According to HSE06, Pb2SeS (P-4m2, No. 115) has a calculated lowest direct band-gap energy E_dir of 1.267 eV. As measured, PbS0.5Se0.5 (alloy, Fm-3m) has a band gap of 0.33 eV (300 K).
At the r2SCAN level, FeNiSn2 (P6/mmm, No. 191) (at a pressure of 12 GPa) shows a DOS near E_F (about ±0.4 eV) of 0.491 states/eV per atom, a DOS spin polarization near E_F of -4.64 % and a maximum local spin moment of 2.164 Bohr magnetons.
According to revTPSS, beta-Si3N4 (P63/m) (+3% uniaxial strain along [11-20]) has a calculated electronic band gap of 4.4 eV. In experiments on unstrained Si3N4 (amorphous), the band gap is 5.0 eV (approximate value).
According to LDA, Nb2CN (R-3m, No. 166) (-1% (10-10) biaxial strain) has a calculated electronic band gap of 0.0 eV.